Sc2AlInTe6 (Cm) by MS1 (remark: doubtful: it includes the strain energy of another functional's geometry) => energy of formation -0.78 eV/atom
LaRu<sub>2</sub>In<sub>2</sub>B (#123) by PET-OMat-S (machine-learned potential) => bulk modulus 121 GPa
Cd<sub>3</sub>CaO<sub>4</sub> (#65), -0.5% biaxial strain in the (001) plane by DFT-r2SCAN => volume 13.2 Å³/atom
Zr<sub>2</sub>Pt<sub>2</sub>Se<sub>5</sub>Te<sub>3</sub> (#156), +1.2% biaxial strain in the (0001) plane by TASK => density of states within about 0.4 eV of the Fermi level 0.250 states/eV per atom
HfZrSn2S8 (C2/m), +1.2% biaxial strain in the (001) plane by DFT-r2SCAN => mean electron mass 0.24 m_e
Sc<sub>3</sub>HfN<sub>4</sub> (#65), -2% uniaxial strain along [001] by DFT-PBEsol => density of states within about 0.2 eV of the Fermi level 0.138 states/eV per atom, energy relative to the unstrained cell 6.396 meV/atom, uniaxial stress, positive in tension -8.963 GPa
C<sub>3</sub>H<sub>3</sub>IN<sub>2</sub>O<sub>3</sub> (#11), at 1.5 GPa by r²SCANh => calculated smallest direct gap 3.442 eV
Y<sub>2</sub>TiN<sub>3</sub> (#65) by MACE-MPA-0 (machine-learned potential) (remark: without LO-TO splitting) => top optical phonon 554 cm-1
PtPd<sub>2</sub>Al (#69), +2% uniaxial strain along [100], other dimensions held by DFT-r2SCAN => density of states within about 0.2 eV of the Fermi level 0.536 states/eV per atom, energy relative to the unstrained cell 3.728 meV/atom, uniaxial stress, positive in tension 3.963 GPa
Cu2InSn (Pmmn), started as Pmmn by DFT-PBEsol => lowest optical phonon at the zone centre (negative if imaginary) 43.45 cm⁻¹
manganese(II) selenide (#63), on the lattice of TiSe by DFT-r2SCAN => mean distance to the nearest neighbour 2.603 Å, mean distance from the Mn site to its 8 nearest neighbours 2.764 Å
Mg<sub>6</sub>S<sub>5</sub>Te (#5) by DFT-r2SCAN => density 2.474 g/cm³, mean distance to the nearest neighbour 2.478 Å, lattice constant a 12.93 Å, lattice constant b 5.786 Å, lattice constant c 8.199 Å, β of the conventional cell 108.3 °
ZrPd<sub>5</sub>Ga (#123) by DFT-HSE06 (remark: without LO-TO splitting) => top optical phonon 245 cm-1
Zr4N2O5 (I4cm) by WC (remark: doubtful: it includes the strain energy of another functional's geometry) => energy of formation -3.10 eV/atom
W<sub>4</sub>Se<sub>6</sub>TeS (#1) by r²SCAN+D3(BJ)-ATM (remark: doubtful: it includes the strain energy of another functional's geometry) => energy of formation -0.50 eV/atom
Ge<sub>2</sub>Sn<sub>9</sub>C<sub>5</sub> (#160) by DFT-r2SCAN => density of states within about 0.4 eV of the Fermi level 0.338 states/eV per atom
otavite (cadmium(II) carbonate) (#167) by DFT-PBEsol => lowest optical phonon at the zone centre (negative if imaginary) 90.16 cm⁻¹, mean electronic relative permittivity 3.387, long-wavelength refractive index (mean over directions) 1.840, birefringence (extraordinary less ordinary index) -0.256; vs measured: refractive index = 1.607 (calcite type, at 589 nm, along c)
Mg<sub>5</sub>Pd<sub>4</sub>Ni (#123) by WC (remark: doubtful: it includes the strain energy of another functional's geometry) => energy of formation -0.60 eV/atom
C9H6AuClN3PS3 (P-1), at 2 GPa by HSE06+D3 => volume 12.7 Å³/atom; vs measured: C9H6AuClN3PS3 (P-1) at ambient pressure: volume = 14.03 Å³/atom (100 K, diffraction)
BaRh<sub>3</sub>Sn<sub>2</sub> (#191) by PBEsol+DMFT => calculated band gap 0.00 eV
PtCu<sub>4</sub>Ni<sub>2</sub> (#2) by optB86b-vdW (remark: doubtful: it includes the strain energy of another functional's geometry) => energy of formation -0.04 eV/atom
Co<sub>3</sub>Ni<sub>3</sub>GeSi<sub>5</sub> (#25) by DFT (LDA) (remark: doubtful: it includes the strain energy of another functional's geometry) => energy of formation -0.49 eV/atom
MoNi<sub>7</sub> (#187) by PET-OMat-S (machine-learned potential) (remark: without LO-TO splitting) => top optical phonon 282 cm-1
SnIn<sub>2</sub>GeP<sub>4</sub> (#42) by DFT-HSE06 => calculated band gap 0.00 eV